Calculations on Ag1 Cu2 Sr3 Zn3 (P-62c) with WC (remark: doubtful: it includes the strain energy of another functional's geometry) yield a formation energy from the elements of -0.08 eV per atom. With MS-B86bl, we obtain for Al5 Ir4 Pt1 (P4/mmm) (remark: doubtful: it includes the strain energy of another functional's geometry) a formation energy from the elements of -0.99 eV per atom. Calculations on Cu2 Se1 Si1 Te2 (Cmc21) with r²SCAN yield a formation energy from the elements of -0.16 eV per atom. With r²SCAN, we obtain for Au1 Hf2 Ni2 (P4/mbm) a formation energy from the elements of -0.60 eV per atom. With SCAN+rVV10, we obtain for Pd4BiP (Cm) (remark: doubtful: it includes the strain energy of another functional's geometry) a formation energy from the elements of -0.31 eV per atom. With PET-OMat-S (machine-learned potential), we obtain for Al1 Co2 Si1 (Fm-3m) a formation energy from the elements of -0.56 eV per atom. With r²SCAN, we obtain for Ge1 Sc4 Si3 (Cm) a formation energy from the elements of -0.88 eV per atom. With GGA-PBEsol, we obtain for Ca2 La1 Ni1 (P4mm) a formation energy from the elements of -0.06 eV per atom. Calculations on Zr3GaN (Cmcm) with r²SCAN yield a formation energy from the elements of -1.20 eV per atom. Calculations on tantalum dioxide (TaO2) (P21/c) with MACE-MPA-0 (machine-learned potential) yield a formation energy from the elements of -2.76 eV per atom. With DFT-LDA, we obtain for O4 Sn2 Ti1 (P42/mbc) (remark: doubtful: it includes the strain energy of another functional's geometry) a formation energy from the elements of -2.32 eV per atom. With HSE, we obtain for Ca1 Hf1 O8 V2 (I-4m2) a formation energy from the elements of -2.97 eV per atom. Calculations on Cl6 Li2 Te1 (P-31m) with vdW-DF3-opt1 (remark: doubtful: it includes the strain energy of another functional's geometry) yield a formation energy from the elements of -1.34 eV per atom. Calculations on Br4 Li1 Mn1 Na1 (I-4) with vdW-DF-C09 (remark: doubtful: it includes the strain energy of another functional's geometry) yield a formation energy from the elements of -1.43 eV per atom. With DFT-LDA, we obtain for Bi1 C3 N6 Y1 (R3c) (remark: doubtful: it includes the strain energy of another functional's geometry) a formation energy from the elements of -0.46 eV per atom. With PET-OMAD-S (machine-learned potential), we obtain for S1 Se3 Sn1 Ta1 (Pm) (remark: doubtful: it includes the strain energy of another functional's geometry) a formation energy from the elements of -0.60 eV per atom. With HSE, we obtain for Ce1 Cl1 Te1 (P4/nmm) (remark: doubtful: it includes the strain energy of another functional's geometry) a formation energy from the elements of -2.38 eV per atom. With OFR2, we obtain for copper germanium selenide (Cu2GeSe3) (Cmc21) (remark: doubtful: it includes the strain energy of another functional's geometry) a formation energy from the elements of -0.23 eV per atom. Measurements on Cu2GeSe3 (Cc) find a formation enthalpy of -173.9 kJ/mol, or -0.3004 eV/atom (powder, 298 K, EMF with a solid Cu+ electrolyte). With GGA-PBEsol, we obtain for CaAl3Ge (P1) a formation energy from the elements of -0.24 eV per atom. Calculations on Ca6 O7 S1 V1 (F-43m) with r²SCAN (remark: doubtful: it includes the strain energy of another functional's geometry) yield a formation energy from the elements of -2.86 eV per atom. With r²SCAN, we obtain for Bi3 P1 S3 (P21/m) (remark: doubtful: it includes the strain energy of another functional's geometry) a formation energy from the elements of -0.23 eV per atom. With MACE-MPA-0 (machine-learned potential), we obtain for Bi4 Cd3 Cu4 Sn1 (P-43m) a formation energy from the elements of 0.06 eV per atom. Calculations on Ba1 Br2 Mg1 S2 Sr1 (Cmcm) with MS2 (remark: doubtful: it includes the strain energy of another functional's geometry) yield a formation energy from the elements of -2.09 eV per atom. With r²SCAN, we obtain for Mg2 Ni1 O6 Pd1 (R3) a formation energy from the elements of -1.66 eV per atom. Calculations on ZrO (C2/m) with vdW-DF (remark: doubtful: it includes the strain energy of another functional's geometry) yield a formation energy from the elements of -2.65 eV per atom. Calculations on TaFeRhZn (F-43m) with rMS-RPBEl (remark: doubtful: it includes the strain energy of another functional's geometry) yield a formation energy from the elements of -0.35 eV per atom. Calculations on La2Zr2O5Te2 (I4/mmm) with SevenNet-0 (machine-learned potential) yield a formation energy from the elements of -2.85 eV per atom. Calculations on Mg3 Rh2 Y3 Zn1 (P-62m) with PET-OMAD-S (machine-learned potential) yield a formation energy from the elements of -0.50 eV per atom. With GGA-PBEsol, we obtain for S8 Ta5 (C2/m) a formation energy from the elements of -1.06 eV per atom. With DFT-LDA, we obtain for Ca1 Rb2 S1 Se3 Zn2 (Cm) a formation energy from the elements of -1.25 eV per atom. Calculations on Al3 Nb2 Pt1 (P63/mmc) with GGA-PBEsol yield a formation energy from the elements of -0.69 eV per atom. Calculations on Ag2 Cd3 Pd4 (Immm) with MACE-MPA-0 (machine-learned potential) yield a formation energy from the elements of -0.25 eV per atom.